With HSE06, we obtain for CaSiN2 (space group Cmce) a calculated band gap of 3.42 eV. Experiment gives CaSiN2 (orthorhombic, Pbca) an optical gap of 4.16 eV (approximate value, diffuse reflection spectrum).
Calculations on Ca3IrO6 (space group P21/c) with HSE06 yield a calculated band gap of 1.85 eV.
With r²SCAN+rVV10, we obtain for Ta2NO7 (space group C2/m) an atomic volume of 14.6 Å3/atom.
With HSE06, we obtain for TeO3 (space group R-3c) a calculated band gap of 2.93 eV. Experimentally, TeO3 (R-3c) has a band gap of 3.25 eV (VF3-type rhombohedral (phase I, beta-TeO3), powder).
Calculations on cubic Ti<sub>2</sub>CuSn (space group Fm-3m, No. 225) (spin-paired calculation) with r²SCAN yield a ρ of 6.92 g/cc, an atomization energy per atom of 4.27 eV per atom and an electronic density of states at the Fermi level N(E<sub>F</sub>) of 1.117 per eV per atom.
With r²SCAN+rVV10, we obtain for the (010) surface of orthorhombic ordered Hg<sub>0.5</sub>Cd<sub>0.5</sub>O (space group Pmma, No. 51) an E<sub>surf</sub> of 0.59 J m⁻².
With r²SCAN, we obtain for tetragonal Zr<sub>2</sub>Mn<sub>5</sub>Sn<sub>3</sub> (space group I4/mmm, No. 139) a largest atomic magnetic moment of 3.98 Bohr magnetons, a saturation magnetic polarisation J<sub>s</sub> of 0.00 T, an abs(P(E<sub>F</sub>)) of 0.00 % and a FM stabilisation energy against the most favourable competing order of -91 meV per magnetic atom.
With r²SCAN, we obtain for tetragonal MgBeH<sub>4</sub> (space group I4<sub>1</sub>/a, No. 88) a shear elastic modulus of 33 GPa and a modulus of elasticity in tension of 83 GPa.
With r²SCAN, we obtain for orthorhombic LaO(O<sub>2</sub>) (space group Cmcm, No. 63) a resultant moment per magnetic site with spin orientations relaxed of 0.00 Bohr magnetons.
Calculations on Hf3Ti2Co2Pd13 (space group C2/m) with r²SCAN (remark: the magnetic order is undecided) yield a magnetic moment per atom of 0.00 μB per atom.
Calculations on hexagonal MgV<sub>2</sub>S<sub>3</sub> (space group P6<sub>3</sub>/mmc, No. 194) with r²SCAN yield a shear elastic modulus of 61 GPa and a modulus of elasticity in tension of 151 GPa.
Calculations on Sc2MnAlBi (space group P21/m) with r²SCAN+rVV10 yield a magnetic moment per atom of 0.00 μB per atom.
Calculations on antifluorite beryllium carbide with diffusion Monte Carlo on cohesion (with LDA's fixed nodes, against r²SCAN+rVV10) yield a cohesive energy correction ΔE<sub>coh</sub> from diffusion quantum Monte Carlo of -0.39 eV per atom.
Calculations on LiNiN (space group Pmc21) (double counting: fixed, bands: r2scan, kelvin: 600) with r²SCAN+DMFT at 600 K with a fixed double counting, paramagnetic yield a PM-state E<sub>gap</sub> (DMFT) of 0.0 eV, a DMFT mass enhancement 1/Z of 1.33, a coefficient of the T-linear electronic heat capacity per formula unit in DMFT of 3.1 mJ/(mol K²), a max. long-lived local moment m<sub>z</sub> (DMFT, PM phase) of 0.11 Bohr magnetons and a largest instantaneous local magnetic moment along one axis from DMFT of 1.13 Bohr magnetons.
With r²SCAN, we obtain for monoclinic MgSi (space group P2<sub>1</sub>/m, No. 11) a bulk modulus B of 65 GPa.
Calculations on triclinic Cu<sub>2</sub>Sn<sub>2</sub>O<sub>5</sub> (space group P-1, No. 2) with r²SCAN+rVV10 yield a magnetic moment per atom of 0.00 μB per atom.
With r²SCAN+U, we obtain for Y2Ni2O5 (space group Pnma) an atomic volume of 11.3 Å3/atom.
With r²SCAN, we obtain for cubic Ni<sub>2</sub>Be<sub>11</sub> (space group I-43m, No. 217) a ρ of 3.31 g/cc, an atomization energy per atom of 4.16 eV per atom and an electronic density of states at the Fermi level N(E<sub>F</sub>) of 0.097 per eV per atom.
Calculations on antiferroelectric potassium cyanide with r²SCAN yield a bulk modulus B of 18 GPa. In the lab, KCN (NaCl type, Fm-3m) shows a bulk modulus of 14.3 GPa.
Calculations on MoAgAsS (space group P63mc) with r²SCAN yield an atomic volume of 18.9 Å3/atom.
Calculations on orthorhombic TiV<sub>2</sub>O<sub>4</sub> (space group Pnma, No. 62) with r²SCAN+U yield a formation enthalpy of -2.62 eV per atom.
With r²SCAN, we obtain for triclinic Zn<sub>3</sub>MoO<sub>5</sub> (space group P1, No. 1) an atomic volume of 11.5 Å3/atom.
Calculations on Al2WO6 (space group P42/mnm) with r²SCAN yield a ρ of 6.40 g/cc, an energy above the lowest-energy combination of other phases of 13 meV/atom and an atomization energy per atom of 6.43 eV per atom.
Calculations on orthorhombic Pd<sub>8</sub>As (space group Cmmm, No. 65) with r²SCAN yield a magnetic moment per atom of 0.00 μB per atom.
Calculations on monoclinic SnP<sub>2</sub>S<sub>7</sub> (space group C2, No. 5) with r²SCAN+rVV10 yield a calculated band gap of 1.72 eV.
Calculations on tetragonal gallium niobate (space group I4<sub>1</sub>/a, No. 88) with r²SCAN yield a shear elastic modulus of 72.3 GPa and a modulus of elasticity in tension of 196 GPa.
Calculations on tetragonal Sr<sub>2</sub>MgIn<sub>2</sub>N<sub>4</sub> (space group P4/mmm, No. 123) with r²SCAN yield a largest atomic magnetic moment of 0.20 Bohr magnetons, a saturation magnetic polarisation J<sub>s</sub> of 0.00 T, an abs(P(E<sub>F</sub>)) of 0.00 % and a FM stabilisation energy against the most favourable competing order of -27 meV per magnetic atom.
With r²SCAN+rVV10, we obtain for WO3(N2O4) (space group P-4) a magnetic moment per atom of 0.00 μB per atom.
Calculations on the (01-12) surface of rhombohedral Al<sub>2</sub>(CN<sub>2</sub>)<sub>3</sub> (space group R-3c, No. 167) with r²SCAN yield an E<sub>surf</sub> of 0.54 J m⁻².
With r²SCAN, we obtain for trigonal IrCuSi<sub>2</sub> (space group P-3m1, No. 164) a ρ of 9.11 g/cc, an energy above the lowest-energy combination of other phases of 83 meV/atom, an atomization energy per atom of 5.47 eV per atom and an electronic density of states at the Fermi level N(E<sub>F</sub>) of 0.29 per eV per atom.
With PBEsol, we obtain for MnCoB (space group Pnma) an atomic volume of 8.8 Å3/atom.
With r²SCAN, we obtain for the (201) surface of Ti4MoNi3 (space group P4/mmm) (no spin) an E<sub>surf</sub> of 2.08 J m⁻².